Simulation summary

At the WC level, titanium vanadium oxide (TiV7O16) in P1 shows a maximum site-projected spin moment of 1.064 μ_B. At the vdW-DF-C09 level, the (001) face of zinc vanadium oxide (ZnVO3) in P-1 (5.0-Å-thick slab) shows a maximum site-projected spin moment of 0.940 μ_B. At the HSE06+D3(BJ) level, zirconium titanium niobium iodide (ZrTiNb2I12) in C2/m shows a maximum site-projected spin moment of 1.145 μ_B. According to DFT (PBEsol), the (100) face of cerium cobalt antimonide (CeCoSb2) in P4/nmm (8.6-Å-thick slab) has a maximum site-projected spin moment of 0.000 μ_B. According to r²SCAN+D3(BJ), the (100) face of tungsten titanium vanadium oxide (WTi2VO8) in Cmmm (9.8-Å-thick slab) (remark: not the ground state) has a maximum site-projected spin moment of 1.930 μ_B. According to DFT (r2SCAN), Cs7Fe4F15 in P21/c has a maximum site-projected spin moment of 3.550 μ_B. At the DD-r²SCANH level, a neutral Ge vacancy (site 7 of 10) in Ge5Si2 in Cm (42-atom cell) shows a maximum site-projected spin moment of 0.184 μ_B. According to hybrid DFT (HSE06), a double perovskite La2FeCoO6(11-20) slab in R-3 (5.4-Å-thick slab) has a maximum site-projected spin moment of 3.913 μ_B. According to DFT (PBEsol), the (110) face of rubidium sodium chromium fluoride (Rb2NaCrF6) in Fm-3m (8.9-Å-thick slab) has a maximum site-projected spin moment of 2.493 μ_B. At the LDA+U level, Cl substituting for F (site 2 of 3) in CrF5 in C2/c (1 in 30) (remark: doubtful: the cells may be in different spin or electronic states, so their differences needn't come from the stated change) shows a maximum site-projected spin moment of 1.170 μ_B. At the DFT (PBEsol) level, an intermetallic Fe4Pd4Ni(001) slab in I4/mmm (3.6-Å-thick slab) shows a maximum site-projected spin moment of 3.034 μ_B. According to DFT (r2SCAN), the (110) face of yttrium nickel fluoride (Y2NiF8) in C2/m (5.5-Å-thick slab) has a maximum site-projected spin moment of 1.748 μ_B. According to DFT (r2SCAN), SrFe12O19 in P63/mmc has a maximum site-projected spin moment of 4.092 μ_B. At the PBEsol0 level, Cd12Zn4S4AsSe11 in P3m1 (remark: doubtful: the k-mesh, or the interpolation on it, may be too coarse) shows a maximum site-projected spin moment of 0.000 μ_B. At the DFT (r2SCAN) level, a LuVO3 perovskite(001) slab (5.1-Å-thick slab) shows a maximum site-projected spin moment of 1.511 μ_B. According to DFT (r2SCAN), Ti2MnSeS5 in Cm has a maximum site-projected spin moment of 3.094 μ_B. According to TASK, cesium manganese chloride (Cs2MnCl6) in Fm-3m has a maximum site-projected spin moment of 3.334 μ_B. According to PBE0, a neutral missing Br atom in NbOBrI2 in C2 (simulation box of 30 atoms) (remark: doubtful: differences from other cells or methods may come from unequal k-meshes, smearings or other settings) has a maximum site-projected spin moment of 0.396 μ_B. At the HISS level, a (001) slab of calcium iridate (CaIrO3) (approximately 10 Å thick, with S on the outermost O sites) shows a maximum site-projected spin moment of 0.614 μ_B. According to r²SCAN+rVV10, rubidium rhodium fluoride (Rb2RhF6) in P-3m1 has a maximum site-projected spin moment of 0.650 μ_B. At the BEEF-vdW level, the (001) surface of EuH2 in Pnma (3.5 Å film) shows a maximum site-projected spin moment of 6.636 μ_B. According to PBEsol+U, the (001) face of titanium manganese oxide (TiMnO4) in P2/c (7.3-Å-thick slab) (remark: not the ground state) has a maximum site-projected spin moment of 3.020 μ_B. At the PBEsol+SOC level, cesium gadolinium telluride (CsGdTe4) in P4/nbm (remark: doubtful) shows a maximum site-projected spin moment of 6.711 μ_B and a magnitude of the largest atomic orbital magnetic moment of 0.123 μ_B. According to hybrid DFT (HSE06), Cs2NaFeCl6 double perovskite in Fm-3m has a maximum site-projected spin moment of 4.197 μ_B. Measurements on it find an ordered moment of 3.4 μB (for Fe, 1.5 K, neutron powder diffraction).